First-principles data

akimotoite (MgSiO3) [R-3] by r²SCAN+D4 → enthalpy of formation -3.02 eV atom⁻¹ [experiment: formation enthalpy -1486.6 kJ/mol (ilmenite, 298 K)]
hexagonal Mo3Mn2O8 [P63mc, no. 186] by r²SCAN+rVV10 → enthalpy of formation -2.14 eV atom⁻¹
perovskite gadolinium scandate by GGA-PBEsol → enthalpy of formation -3.60 eV atom⁻¹
monoclinic hafnium dioxide [P21/c, no. 14] by PET-OMat (a learned potential that was trained on PBE), at its own relaxed structure and not DFT's → enthalpy of formation -3.55 eV atom⁻¹ [experiment: formation enthalpy -1145 kJ/mol (298 K, Barin thermochemical tables)]
hexagonal Ga2Y [P6/mmm, no. 191] by revPBE → enthalpy of formation -0.65 eV atom⁻¹ [experiment: formation enthalpy -204 kJ/mol (give or take 0.024, by direct synthesis calorimetry)]
double perovskite barium zinc tungstate by r²SCANh → enthalpy of formation -2.70 eV atom⁻¹
SiS2-type beryllium chloride by MS2 → enthalpy of formation -1.55 eV atom⁻¹ [experiment: formation enthalpy -494 kJ/mol (SiS2 type)]
schafarzikite (FeSb2O4) by r²SCAN → enthalpy of formation -1.38 eV atom⁻¹
monoclinic LiV3O8 (lithium trivanadate) [P21/m, no. 11] by rev-vdW-DF2 → enthalpy of formation -2.45 eV atom⁻¹
cubic PdSc [Pm-3m, no. 221] by PET-MAD (a learned potential that was trained on r²SCAN), at its own relaxed structure and not DFT's → enthalpy of formation -0.93 eV atom⁻¹ [experiment: formation enthalpy -178.6 kJ/mol (powder, direct synthesis calorimetry)]
Ba2YCu3O7 [Pmmm] by r²SCAN+U → enthalpy of formation -2.09 eV atom⁻¹ [experiment: formation enthalpy -2660 kJ/mol (solution calorimetry)]
orthorhombic In4Ba5Te4S7 [Imm2, no. 44] by PBE0 → enthalpy of formation -1.51 eV atom⁻¹
B2 IrSc by revPBE+D3 → enthalpy of formation -1.07 eV atom⁻¹ [experiment: formation enthalpy -180 kJ/mol (give or take 0.031, by direct synthesis calorimetry)]
cubic Ga4Mn [Im-3m, no. 229] by revPBE+D3 → enthalpy of formation -0.18 eV atom⁻¹
hexagonal LaBr3 [P63/m] by GGA-PBEsol → enthalpy of formation -2.04 eV atom⁻¹ [experiment: formation enthalpy -907.3 kJ/mol (powder, 298.15 K, solution calorimetry in HCl)]
orthorhombic Cu2Y [Imma, no. 74] by GGA-PBE → enthalpy of formation -0.28 eV atom⁻¹